Computed values

| compound | space group | case | method | remark | result | experimental value |
|---|---|---|---|---|---|---|
| Ti2Si3C5 | No. 160 | uniaxial [1-100] strain of -0.8% | r2SCAN | - | mean atomic volume 11 Å3/atom | - |
| ordered Si0.5Ge0.5 | No. 40 | - | GW (G0W0@PBE) | - | computed smallest valence-to-conduction band gap at the same k-point 0.935 eV | - |
| ordered SnS0.5Se1.5 | No. 164 | +1% (0001) biaxial strain | LDA | - | directional harmonic mean hole mass ⟨1/m_h*⟩⁻¹ 0.838 m₀ | - |
| ScB2N3 | No. 194 | - | rev-vdW-DF2 | - | computed band gap 0.0 eV | - |
| TiYTa2O8 | No. 5 | - | MACE-MPA-0 (machine-learned potential) | - | ΔH_f -3.1 eV atom⁻¹ | - |
| PtPdSi2 | No. 26 | [010]–[100] shear strain: +3% | SCAN | - | density of states within about 0.2 eV of the Fermi energy 0.245 states/eV per atom | - |
| O3-type NaCrS2 | R-3m | - | vdW-DF-cx | - | softest optical mode frequency at q = 0 (negative if unstable) 166.2 cm^-1 | - |
| Ba8P4OH2 | No. 139 | in the unit cell of Ba8As4OH2 | PBEsol | - | computed smallest valence-to-conduction band gap at the same k-point 0.638 eV | - |
| ordered Ta0.5Nb0.5As0.5P0.5 | No. 44 | uniaxial [100] strain of -1.5% | PBEsol | - | longest P–neighbour distance in the first coordination sphere 2.540 Å; strain averaged over the two transverse directions 0.492 % | - |
| Ge3S2Se2Te2 | C2/m | - | rev-vdW-DF2 | - | ΔH_f -0.1 eV atom⁻¹ | - |
| Co3Ni | No. 221 | - | PET-OMat-S (machine-learned potential) | - | total energy with respect to the P2/m structure 8.95 meV atom⁻¹ | - |
| BaPd3NiC | No. 62 | - | PBE | - | unit-cell parameter a 6.241 Å; cell length b 5.643 Å; unit cell dimension c 11.39 Å | - |
| Cs5RbCl6 | P2/m | - | WC | - | softest optical mode frequency at q = 0 (negative if unstable) 35.63 cm^-1 | - |
| ordered Ta0.25Nb0.75O2 | No. 12 | uniaxial [100] strain of +1% | PBE | - | density of states within about 0.4 eV of the Fermi energy 0.464 states/eV per atom; energy difference ΔE with respect to the unstrained lattice 0.536 meV atom⁻¹; axial stress under uniaxial loading (tensile positive) 1.598 GPa | - |
| Li3Hg | No. 225 | - | revPBE | - | mean atomic volume 17 Å3/atom | volume = 17.65 Å³/atom (diffraction) |
| MoSSe | No. 187 | uniaxial [1-100] strain of -2.4% | CHGNet 0.3.0+D3(BJ) (machine-learned potential) | without LO-TO splitting | highest phonon wavenumber at q = 0 (without LO–TO splitting) 432 cm^-1 | MoSSe (Janus 2H-type monolayer, P3m1): highest zone-centre phonon = 444 cm⁻¹ (monolayer, 10 K, Raman) |
| LuCuF2Cl2 | No. 99 | - | r2SCAN+rVV10 | - | computed band gap 1.1 eV | - |
| ZrWNi | No. 74 | antiferromagnetic order between adjacent (110) planes | r2SCAN | - | magnetization M 0.0 μB per atom | - |
| ordered Sn0.25Ge0.25Si0.5O2 | No. 47 | under uniaxial strain of +2.4% in the [010] direction, other dimensions fixed | LDA | - | CBM effective mass 0.28 m₀ | - |
| pyrite-type rhodium diselenide | No. 205 | - | optB86b-vdW | doubtful: it includes the strain energy of another functional's geometry | ΔH_f -0.4 eV atom⁻¹ | - |
| SnW2MoS8 | No. 156 | uniaxial [11-20] strain of -1% | r2SCAN+D3(BJ) | - | unit-cell parameter a 3.269 Å; unit cell dimension c 24.61 Å; calculated density 6.155 g cm⁻³; average nearest-neighbor distance 2.441 Å; shortest W–X distance (X in the first shell) 2.422 Å; longest W–neighbour distance in the first coordination sphere 2.432 Å | - |
| rhombohedral boron nitride | - | - | LDA | - | computed smallest valence-to-conduction band gap at the same k-point 4.601 eV | BN (hexagonal (layered), P63/mmc): smallest direct gap = 6.42 eV (film, 300 K, photocurrent excitation spectroscopy) |
| Al3BN2As2 | No. 25 | - | PBE | - | softest optical mode frequency at q = 0 (negative if unstable) -595.9 cm^-1 | - |
| Nb2CoFeS2 | No. 6 | - | PBE | - | mean atomic volume 15 Å3/atom | - |